DFT results

crystal; symmetry; functional; r2SCAN gap with the coupling [eV]; measured
BiHP4O12; P-1; r²SCAN with spin–orbit coupling; 4.66; -
Cs6Te2Se; Immm; r²SCAN with spin–orbit coupling; 2.10; -
RhAsS4; C2/m; r²SCAN with spin–orbit coupling; 0.91; -
InNa3Sb2; P2_1/c; r²SCAN with spin–orbit coupling; 0.55; -
zinc-blende BP; -; r²SCAN with spin–orbit coupling; 1.40; band gap = 2.1 eV
NaTlMgCl6; P-31c; r²SCAN with spin–orbit coupling; 2.90; -
VAgCeO5; C2/c; r²SCAN with spin–orbit coupling; 1.58; -
cubic antiperovskite BiSr3N; -; r²SCAN with spin–orbit coupling; 0.36; optical gap = 0.89 eV (at an unstated temperature, by diffuse reflectance, on a powder)